Simulation summary

With HSE12, we obtain for the Sc2Zr2O7(010) surface (space group C2/m) (4.4 Å thick film) (remark: doubtful: it includes the strain energy of another functional's geometry) a surface energy per unit area of 1.21 J/m².

With HSE, we obtain for a neutral Ca vacancy (next to 4 Ca and 12 Pt) in Ca3LaPt8 (space group P3m1) (supercell of 36 atoms) a density of states within about 0.4 eV of the Fermi energy of 0.379 states/eV per atom.

With DD-PBE0, we obtain for a neutral As vacancy (site 2 of 3) in Al6As5Sb (space group C222) (24-atom cell) a calculated maximum bandgap in the neighbourhood of the Fermi energy of 0.272 eV and a calculated HOMO-LUMO energy gap ΔEHL of 0.000 eV.

Calculations on BaHfSe3 (space group P-1) with GGA-PBEsol yield a calculated energy band gap of 0.00 eV.

Calculations on In on the Pb site in PbZn3S4 (space group P-43m) (1 of 4 replaced) with r²SCAN yield a lattice parameter along the a axis of 5.671 Å, a mean distance between the dopant and its 4 nearest neighbours of 2.508 Å and a volume change per atom of -1.151 %.

Calculations on Cu on the Au site in Hf3Au2Al (space group Fd-3m) (1 of 8 replaced) with mBEEF (remark: doubtful: it includes the strain energy of another functional's geometry) yield a ΔE_sub of 0.75 eV.

With HSE, we obtain for the sodium tetrafluoroaluminate(110) surface (space group Cmcm) (10.6 Å thick film) a calculated energy band gap of 8.33 eV.

With LDA, we obtain for the Cu4Zn3Al2(10-10) surface (space group P-3m1) (7.2 Å thick film) (remark: doubtful: the cells may differ in a second way, such as a distortion that only some of them made, so their differences needn't come from the stated change) a vacuum work function of 4.59 eV.

With GGA-PBEsol, we obtain for Si substituting for Ga (site 3 of 4) in Ga4AlN2P3 (space group R3m) (1 in 12) (remark: doubtful: it relaxed to a cell whose proportions differ from the given one's by over 8%) a ΔE_sub of 0.31 eV.

Calculations on the Al5P2Sb3(100) surface (space group Imm2) (6.2 Å thick film) with LDA (remark: doubtful: the gap is so narrow that the bands may be crossed or inverted) yield a calculated energy band gap of 0.07 eV.

With GGA-PBEsol, we obtain for SrMg5P4 (space group P-3m1) a volume of 20.9 Å3/atom.

Calculations on LiAg3Ru2O6 (space group C2/m) with r²SCAN+rVV10 yield a density of states within about 0.4 eV of the Fermi energy of 0.223 states/eV per atom, a spin polarization near the Fermi level of -98.79 % and a maximum local spin moment of 1.317 μB.

With r²SCAN+D4, we obtain for the potassium aurate(100) surface (space group Cmcm) (6.5 Å thick film) a surface energy per unit area of 0.32 J/m².

With EAM (force field), we obtain for Co3AgCu3 (space group R3m) a shear modulus (VRH average) of 36.81 GPa, an isotropic Young's modulus in the Voigt–Reuss–Hill (VRH) scheme of 101.1 GPa, an elastic constant C11 of 197.8 GPa, an elastic constant C12 of 104.5 GPa, an elastic constant C13 of 87.37 GPa and an elastic constant C33 of 241.2 GPa.

With HISS, we obtain for Cu6ZnGa (space group P-6m2) a density of states within about 0.4 eV of the Fermi energy of 0.219 states/eV per atom.

Calculations on the (110) surface of TaMo (space group I4/mmm) (11.2 Å film) with r²SCAN yield a density of states within about 0.2 eV of the Fermi energy of 0.987 states/eV per atom.

With r²SCAN, we obtain for Ti substituting for Hg in beta-HgS (space group F-43m) (1 in 27) a ΔE_sub of -2.18 eV.

With LDA, we obtain for Ni6TiGe4 (space group P-6m2) (remark: doubtful: it includes the strain energy of another functional's geometry) a formation energy from the elements of -0.43 eV/atom.

With HISS, we obtain for the LaPt2Ga(10-10) surface (space group P63/mmc) (15.2 Å thick film) a density of states within about 0.2 eV of the Fermi energy of 0.436 states/eV per atom.

With GGA-PBEsol, we obtain for SrCaWO5 (space group P1) a shear modulus (VRH average) of 23.95 GPa, an isotropic Young's modulus in the Voigt–Reuss–Hill (VRH) scheme of 64.43 GPa, a highest phonon frequency at q = 0 for the cell used in the calculation of 813.2 cm⁻¹, a Ca2WO5–Sr2WO5 mixing energy (C2 endmembers as reference) of 10.63 meV atom⁻¹, a Poisson's ratio from the Hill-averaged bulk and shear moduli of 0.345 and a polycrystalline longitudinal elastic wave velocity vl of 4.449 km/s.

Calculations on the ytterbium orthovanadate(110) surface (space group I41/amd) (9.9 Å thick film) with GGA-PBEsol (remark: doubtful; 4f levels left out) yield an ionization potential (IP) of 7.68 eV.

With HISS, we obtain for Cd on the Sc site in MgY2ScC (space group P4/mmm) (1 of 6 replaced) a density of states within about 0.4 eV of the Fermi energy of 0.540 states/eV per atom.

With r²SCAN, we obtain for the Cs2ReFBr5(100) surface (space group I4mm) (11.2 Å thick film) (remark: not the ground state) an electron affinity of 4.40 eV.

Calculations on TaPd3 (space group Pmmn) with HSE (remark: doubtful: it includes the strain energy of another functional's geometry) yield a formation energy from the elements of -0.60 eV/atom. In the lab, TaPd3 (I4/mmm) shows a formation enthalpy of -144.4 kJ/mol, or -0.3742 eV/atom (direct synthesis calorimetry at 1473 K).

With r²SCAN, we obtain for Ga on the Ge site (4-fold site) in MnCo4Ge6 (space group I-42m) (1 of 18 replaced) a lattice parameter along the a axis of 6.083 Å, a lattice parameter c of 8.565 Å, a mean distance between the dopant and its 4 nearest neighbours of 2.362 Å and a volume change per atom of -0.031 %.

With GGA-PBEsol, we obtain for the NbMnRuIr(110) surface (space group F-43m) (4.4 Å thick film) an average nearest-neighbor distance of 2.510 Å, a film thickness t from the outermost nuclear positions of 2.383 Å and a smallest interatomic separation of 2.423 Å.

With HSEsol, we obtain for the (100) surface of Li4CuNCl2 (space group Immm) (3.6 Å film) a calculated direct band gap of 2.970 eV.

With MS1, we obtain for the Ta3Al2C(001) surface (space group P4132) (3.5 Å thick film) a vacuum work function of 3.92 eV.

With r²SCAN, we obtain for monoclinic CoSb2 (space group P21/c) a crystal density of 8.354 g/cm3, an average nearest-neighbor distance of 2.523 Å, a lattice parameter along the a axis of 6.486 Å, a lattice parameter b of 6.376 Å, a lattice parameter c of 6.522 Å and a β (conventional cell) of 116.9 °. As measured, it has a density of 8.34 g/cm³ (300 K) and a = 6.508, b = 6.388, c = 6.543 Å (powder, on the paper's own axes).

Calculations on As substituting for Se (next to 3 Bi) in Ca2Bi2Se5 (space group P-3m1) (5% As) with mTASK (remark: doubtful: the moment doesn't fit the electron count, so bands are partly filled on this k-mesh) yield a net magnetic moment of the simulation cell (spin only) of 0.556 μB and a maximum local spin moment of 0.134 μB.

Calculations on the Ti2Pt2In(100) surface (space group P4/mbm) (7.4 Å thick film) with GGA-PBEsol yield a density of states within about 0.2 eV of the Fermi energy of 1.103 states/eV per atom.

With r²SCAN, we obtain for a neutral Au vacancy (14-fold site) in CaPd2Au10 (space group P-1) (26-atom cell, from the pure elements) an E_form of 0.64 eV.